First-principles data

formula	space group	system	functional	remark	IP [eV]	expt.
rock-salt KCl	Fm-3m	(110) surface, 15.8 Å film	r²SCAN	-	6.07	KCl (Fm-3m): ionisation energy 8.6 eV (slow-electron absorption)
orthorhombic GaAl2N3 (0 1 0) surface	Imm2, No. 44	14.1-Å-thick slab	PBE+D3(BJ)	-	5.63	-
trigonal MgGeN2 (11-20) surface	P3m1, No. 156	6.4-Å-thick slab	HSE	-	5.85	-
trigonal Ga3As2Sb (11-20) surface	P3m1, No. 156	8.2-Å-thick slab	HSEsol	-	5.25	-
orthorhombic LiP5 (1 0 0) surface	Pna21, No. 33	15.7-Å-thick slab	GGA-PBE	-	4.55	-
tetragonal ordered Rb0.5Na0.5F (1 1 0) surface	P4/mmm, No. 123	5.3-Å-thick slab	GGA-PBEsol	-	5.51	-
trigonal In2AlSb3 (11-20) surface	P3m1, No. 156	9.0-Å-thick slab	HSEsol	-	5.13	-
zinc-blende GaAs	F-43m	(110) surface, 18.3 Å film	PBE+D3(BJ)	-	4.85	ionisation energy 5.47 eV ((110) face)
trigonal MoSSe	P-3m1, No. 164	sheet, 2-layer-thick film	HSE03	-	6.10	-
trigonal ordered Cd0.5Zn0.5Se (11-20) surface	P3m1, No. 156	8.4-Å-thick slab	GGA-PBE	-	5.84	-
zincblende Si0.5Ge0.5 (1 1 0) surface	-	7.9-Å-thick slab passivated with hydrogen	HSE06@PBE	-	4.95	-
rocksalt BaO (1 1 0) surface	Fm-3m, No. 225	5.9-Å-thick slab	GGA-PBE	-	2.52	BaO (Fm-3m): ionisation energy 5 eV (photoemission threshold)
ferroelectric LiTaO3 (11-20) surface	R3c, No. 161	5.1-Å-thick slab	GGA-PBEsol	-	6.35	-
LiGaS2	-	(11-20) film, about 8 Å thick (on the ordered crystal's own axes), with Te for the outermost S	PBE0@PBE	-	6.79	-
tetragonal ZnS (0 0 1) surface	P42/mnm, No. 136	3.8-Å-thick slab	GGA-PBEsol	-	6.48	ZnS (phase not stated): ionisation energy 7.5 eV
rhombohedral Pb4SnSe5 (11-20) surface	R-3m, No. 166	6.6-Å-thick slab	GGA-PBE	-	4.04	-
γ-LiAlO2 (0 0 1) surface	-	6.3-Å-thick slab	PW91	-	6.42	-
tetragonal Na2HF (1 1 0) surface	P4/mmm, No. 123	7.0-Å-thick slab	GGA-PBEsol	-	4.45	-
Sc4Sb4Se8TeS3	-	sheet	DFT-LDA	doubtful	5.07	-
rhombohedral ordered Sn0.25Si0.25Ge0.5 (11-20) surface	R3m, No. 160	8.2-Å-thick slab passivated with hydrogen	GGA-PBEsol	-	4.51	-
rhombohedral BiSbSe3	R3m, No. 160	sheet, 1 ML	HSE	doubtful	5.99	-
Zr4N4Cl3Br	-	neutral Br(Cl) (site 2 of 2) in a sheet, 36-atom host supercell	r2SCAN+D3(BJ)	doubtful	6.81	-
monoclinic SnGeSi (1 0 0) surface	C2/m, No. 12	12.4-Å-thick slab passivated with hydrogen	HSE	-	4.75	-
rhombohedral WSSe	R3m, No. 160	sheet, 3-layer-thick film	PBE+D3(BJ)	doubtful	3.57	-